Computed values

Crystal  Symmetry  Case  experiment  Theory  Result
CsSnF3  Pm-3m  -  -  r2SCAN  Hill shear modulus 17.81 GPa; E_VRH 47.55 GPa; elastic constant C11 88.43 GPa; elastic constant C12 27.88 GPa; elastic constant C44 12.30 GPa
ordered Sn0.75Ge0.25O  P21  -1% isotropic strain within the (010) plane  -  rev-vdW-DF2  calculated minimum direct energy gap 1.425 eV
ScAgO3  P63cm  at a pressure of 8 GPa  -  PET-OMAD-S (machine-learned potential)  V/N 11.6 A^3/atom
Li6ZnS4  P63mc  -  -  r2SCAN  heat of formation -1.38 eV per atom
TiCrN2  P4/mmm  -  -  optB86b-vdW  average DOS within approximately ±0.2 eV of the Fermi level 0.365 states/eV per atom; mean magnitude of the group velocity on the Fermi surface 5.145 10⁵ m/s; electron spin polarization in an energy window around E_F -9.08 %; largest local magnetic moment (spin contribution) 2.352 Bohr magnetons
TiO2  P6222  at a pressure of 6 GPa  TiO2 (P42/mnm) at ambient pressure: volume = 10.41 Å³/atom (diffraction)  PBEsol  V/N 18.3 A^3/atom
PbSi5C6  P31m  -  -  PBE+D3(BJ)  m_e* 0.36 m_e
SrPbRu2O6  Pmma  Pmma order with 67% unlike pairs  -  LDA  magnetic moment 0.24 Bohr magnetons per atom